First-principles data

formula & symmetry & system & functional & remark & result & expt. \\
\hline
BiCuPd$_{14}$ & Amm2, No. 38 & neutral vacant palladium site (site 5 of 7), cell size N$_{atoms}$ = 32 & BEEF-vdW & - & density of states within about 0.4 eV of the Fermi energy 1.339 states/eV per atom & - \\
Ce$_{3}$Sb$_{5}$Ti & P6$_{3}$/mcm, No. 193 & - & DFT-PBEsol & - & lattice parameter a 9.191 Å; lattice parameter c 6.138 Å & a = 9.425 Å (295 K, powder X-ray diffraction) \\
Al$_{3}$Cu$_{2}$PdZr$_{3}$ & P31m, No. 157 & - & rVV10 & - & density of states within about 0.4 eV of the Fermi energy 0.583 states/eV per atom & - \\
FeGe$_{2}$ & - & (100) film, thickness ≈ 9 Å, Pb substituted for the outermost Ge & DFT-r2SCAN & doubtful & work function φ 3.85 eV & - \\
GePbTe$_{6}$ & P4/mmm, No. 123 & - & DFT-r2SCAN & - & V/N 31.8 Å3/atom & - \\
As$_{2}$Cu$_{2}$LiNaRb$_{2}$ & Pm, No. 6 & - & TASK & - & hole conductivity effective mass (directional harmonic mean) 0.505 m0 & - \\
Au$_{2}$La$_{3}$Mg$_{3}$Pd & P$\bar{6}$2m, No. 189 & (10$\bar{1}$0) face, d$_{slab}$ = 6.7 Å & DFT-r2SCAN & - & specific surface energy 1.05 J/m2 & - \\
Ga$_{2}$In$_{3}$P$_{2}$Sb$_{3}$ & C2, No. 5 & lead substitutional on indium (site 1 of 2), substituted fraction x = 1/9 & DFT-r2SCAN & - & lattice parameter a 13.71 Å; b-axis lattice constant 6.170 Å; lattice parameter c 9.654 Å; average bond length at the dopant site (4 nearest neighbors) 2.857 Å; volumetric strain based on volume per atom 1.566 % & - \\
Mo$_{2}$SSe$_{2}$Te & R3m, No. 160 & arsenic substitutional on selenium (site 2 of 2), substituted fraction x = 1/8 & HLE17 & - & computed energy gap between occupied and unoccupied states 0.000 eV & - \\
CeS2 & P4/nmm & - & DFT-HSE06 & - & computed E$_{gap}$ 0.31 eV & - \\
GaIn$_{3}$SSe$_{3}$ & Pm, No. 6 & sheet, 2 monolayers & rVV10 & - & effective mass of electrons 0.15 m0 & - \\
L10 MnPd & - & lead substitutional on manganese, substituted fraction x = 1/16 & DFT-PBEsol & - & ΔE$_{sub}$ 0.25 eV & - \\
IrRhGe4 & I41/amd & (110) surface, 8.3 Å film & r2SCAN+SOC & - & specific surface energy 1.11 J/m2 & - \\
Cu$_{4}$Ni & I4/mmm, No. 139 & - & EAM (force field) & - & modulus of rigidity (Hill average) 54.23 GPa; VRH Young's modulus 144.6 GPa; elastic constant C$_{11}$ 242.4 GPa; elastic constant C$_{12}$ 67.69 GPa; elastic constant C$_{13}$ 125.0 GPa; elastic constant C$_{33}$ 181.7 GPa & - \\
NaO$_{8}$Zn$_{7}$ & P$\bar{4}$m2, No. 115 & dopants far apart & DFT-r2SCAN & - & d$_{min}$(Na–Na) 4.583 Å & - \\
Ag$_{3}$FS$_{2}$SeTe & Cm, No. 8 & - & M06-HF & - & computed E$_{gap}$ 7.11 eV & - \\